Simulation summary

In experiments on CaAl2O4 (P21/c), the volume is 12.73 Å³/atom (diffraction). Calculations on calcium ferrite-type CaAl₂O₄ [Pnma] with r²SCAN+rVV10 yield a volume of 9 Å³ per atom.
Calculations on barium divanadate (Ba₂V₂O₇) [C2/c] with LAK yield a volume of 16 Å³ per atom.
With HSE, we obtain for AgAuInGaO₄ [P2₁/m] a volume of 13 Å³ per atom.
Calculations on La3O4I [P4/mmm] with r²SCAN yield a volume of 21 Å³ per atom.
Calculations on AgHgCdTe₃ [P1̄] with r²SCAN+rVV10 yield a volume of 30 Å³ per atom.
Calculations on Na2Pd5AlI2Cl2 [I4/mmm] with r²SCAN+rVV10 yield a volume of 22 Å³ per atom.
When Zn2V2O7 (C2/m) is measured, the volume is 12.71 Å³/atom (diffraction). Calculations on thortveitite-type zinc pyrovanadate with r²SCAN yield a volume of 12 Å³ per atom.
With r²SCANh, we obtain for PdSn₅Ge₁₂O₃₆ [C2] a volume of 13 Å³ per atom.
Calculations on Ba₃VSe₅ [I4/mcm] with r²SCAN+rVV10 yield a volume of 30 Å³ per atom.
Calculations on MnZr(BO₃)₂ [R3̄] with r²SCAN+U yield a volume of 10 Å³ per atom.
Calculations on MnTiV₄O₁₄ [R3̄] with r²SCAN+U yield a volume of 15 Å³ per atom.
With BEEF-vdW, we obtain for Li₃Ca₃RhPd₂ [P6̄2m] a volume of 21 Å³ per atom.
Calculations on Cu₉O₁₀ [P1̄] with r²SCAN+U+rVV10 yield a volume of 11 Å³ per atom.
Calculations on KTiON [P4/nmm] with r²SCAN yield a volume of 15 Å³ per atom.
With r²SCAN, we obtain for Cu₃Mg₂AsO₆ [C2/m] a volume of 11 Å³ per atom.
With r²SCAN+rVV10, we obtain for ordered ZrNiGe₀.₇₅Si₀.₂₅ [P4̄3m] a volume of 16 Å³ per atom.